Calculated properties

Calculations on MgSnGeO5 (C2/c) with DFT-r2SCAN yield an energy of formation of -2.10 eV/atom.

Calculations on Sc5IrGa2 (I4/mmm) with DFT-PBEsol yield an elastic constant C33 of 111.0 GPa, an elastic constant C44 of 59.30 GPa, a Poisson's ratio (Hill average) of 0.354, a longitudinal speed of sound in a polycrystal of 4.682 km/s, a transverse speed of sound in a polycrystal of 2.228 km/s and an elastic Debye temperature of 281.9 K.

Calculations on K2LiScBr6 (I4/m) with DFT-PBEsol yield a volume of 28.7 Å³/atom.

Calculations on stannite Cu2MnSnS4 (I-42m) with DFT-PBEsol yield a volume of 19.6 Å³/atom.

Calculations on IrAl3 (P63/mmc) with TM yield a volume of 15.1 Å³/atom.

With PET-OMat-S (machine-learned potential), we obtain for Sn5S2Se2Te (C2/m) an energy of formation of -0.38 eV/atom.

Calculations on Sc6Zn6SnPb2 (C2/m) with DFT-r2SCAN yield a lattice constant a of 7.975 Å, a lattice constant b of 13.64 Å, a lattice constant c of 5.449 Å, a density of 6.729 g/cm³, a mean distance to the nearest neighbour of 2.685 Å and a β of the conventional cell of 95.57 °.

With DFT-PBEsol, we obtain for BaPbTa2O6 (P4/mmm) a volume of 13.4 Å³/atom.

With DFT-HSE06, we obtain for PbTe (P63/mmc) (-2% uniaxial strain along [0001]) an onset of strong absorption (10 per μm) of 1.895 eV, a reflectance at 589 nm of 51.40 %, a refractive index at 589 nm of 5.845, an extinction coefficient at 589 nm of 1.122, a refractive index at 193 nm of 0.844 and an extinction coefficient at 193 nm of 2.239. In experiments on unstrained PbTe (Fm-3m), the refractive index is 5.5 (at 10600 nm, 298 K).

With DFT (LDA), we obtain for InNiF6 (R-3) (NSP calculation) a volume of 11.3 Å³/atom.

With DFT-HSE06, we obtain for ZnGa2Se4 (Fd-3m) (-3% uniaxial strain along [110]) a calculated smallest direct gap of 1.449 eV, an energy relative to the unstrained cell of 5.461 meV/atom and a uniaxial stress, positive in tension of -2.671 GPa. In experiments on unstrained ZnGa2Se4 (defective stannite, I-42m), the band gap is 2.44 eV (single crystal, 0 K, temperature-dependent optical absorption).

With SevenNet-l3i5 (machine-learned potential), we obtain for Co4NiSi5 (P4/m) (remark: without LO-TO splitting) a top optical phonon of 423 cm-1.

With B1WC, we obtain for Mg2SnS4 (I-42m) (+3.6% (100) biaxial strain, out-of-plane dimension fixed) a calculated smallest direct gap of 3.506 eV. Experimentally, unstrained Mg2SnS4 (orthorhombic, Pnma) has a band gap of 2.05 eV (approximate).

Calculations on Sr2Pd4ZnGe3 (P-4m2) with DFT-r2SCAN yield an energy of formation of -0.71 eV/atom.

With vdW-DF2, we obtain for Cs3RbK2BiAs (P3m1) an energy of formation of -0.44 eV/atom.

With SevenNet-0 (machine-learned potential), we obtain for SnC (P63mc) (-0.8% uniaxial strain along [11-20]) a volume of 16.4 Å³/atom.